Simulation summary

Pd2AgGa (space group P4/mmm); PBEsol; volume: 14.8 Å³/atom
ZrSnO4 (space group P-42_1m), SL with (m, n) = (2, 2); rigid-ion Morse (force field); volume: 12.4 Å³/atom
1T-niobium disulfide (space group P-3m1); r2SCAN+D3(BJ); volume: 19.2 Å³/atom
Ni3Sb (space group P6_3/mmc); r²SCAN; volume: 12.6 Å³/atom; vs expt.: Ni3Sb (Pmmn): volume = 13.02 Å³/atom (diffraction)
HfNbCSe (space group P-6m2); PBEsol; volume: 14.8 Å³/atom
rocksalt potassium bromide (space group Fm-3m); AFQMC; volume: 34.7 Å³/atom; vs expt.: volume = 35.94 Å³/atom (diffraction)
Li2GeTe3 (space group Imm2); PET-OMAD-S+D3(BJ) (machine-learned potential); volume: 27.7 Å³/atom
RuNiPt4 (space group Amm2); r²SCAN (remark: doubtful); volume: 14.6 Å³/atom
MgPd3 (space group Pmmn); PBEsol; volume: 15.0 Å³/atom
Eu4Bi2O (space group I4/mmm); PBEsol; volume: 27.7 Å³/atom
ZnPd3 (space group P63/mmc); SevenNet-l3i5 (machine-learned potential); volume: 15.2 Å³/atom
TaCo2 (space group Cmmm); PET-OMat-S (machine-learned potential); volume: 12.8 Å³/atom; vs expt.: TaCo2 (Fd-3m): volume = 12.59 Å³/atom (diffraction)
HfFeIrAl (space group F-43m); PET-OMat-S (machine-learned potential); volume: 14.7 Å³/atom
Ca2Pt2Cd (space group Immm); PET-OMAD-S (machine-learned potential); volume: 21.7 Å³/atom
Mo2RhCo (space group I4/mmm); HSE06; volume: 13.4 Å³/atom
V5Ru (space group Cmmm); r²SCAN; volume: 13.1 Å³/atom
Cs2CeI5Br (space group Cm); r²SCAN; volume: 46.7 Å³/atom
TiNb2Cd (space group P4_2/mmc); HSE06; volume: 18.0 Å³/atom
NaTbSe2 (space group R-3m); PBEsol; volume: 25.2 Å³/atom
BaCo2Ga2 (space group I4/mmm); PBEsol; volume: 19.3 Å³/atom
MoWPt4 (space group Pmmm), 1 + 1 superlattice; PET-MAD-S 1.6 (machine-learned potential); volume: 15.2 Å³/atom
UNiP2 (space group P4/nmm); PBEsol; volume: 15.3 Å³/atom
LaAu2Sn2 (space group P4/nmm); PET-MAD-S 1.6 (machine-learned potential); volume: 24.2 Å³/atom
ZrTiSi (space group P4/nmm), 1 + 1 superlattice; r²SCAN; volume: 17.9 Å³/atom
W4BC (space group P2/c), 1 + 1 superlattice; PBEsol; volume: 12.6 Å³/atom
MnFeNi4Ga2 (space group P4/mmm); PBEsol; volume: 11.4 Å³/atom
SnPbBiSbO4Cl2 (space group Amm2), 1 + 1 superlattice; LDA; volume: 17.8 Å³/atom
YLuAg2Te4 (space group P-3m1), 2 + 2 superlattice; PET-OMat-S (machine-learned potential); volume: 28.6 Å³/atom
zinc oxide (ZnO); rigid-ion Morse (force field); volume: 11.6 Å³/atom; vs expt.: volume = 11.80 Å³/atom (diffraction)
Ag2SnAsSe2S2 (space group P1), 1 + 1 superlattice; PET-OMAD-S (machine-learned potential); volume: 20.3 Å³/atom
Hf2GaC (space group R-3m); PET-MAD-S 1.6 (machine-learned potential); volume: 16.2 Å³/atom
Mg2Zn2SSe3 (space group P-42_1m), SL with (m, n) = (2, 2); PET-OMAD-S+D3(BJ) (machine-learned potential); volume: 22.6 Å³/atom